Formula & System & Method & Volume [Å³/atom] & measured \\
\hline
tetragonal GaAgS$_2$ & (100) in-plane biaxial strain of +1.6% & DFT (r2SCAN) & 21.7 & unstrained GaAgS2 (I-42d): volume 21.30 Å³/atom (diffraction) \\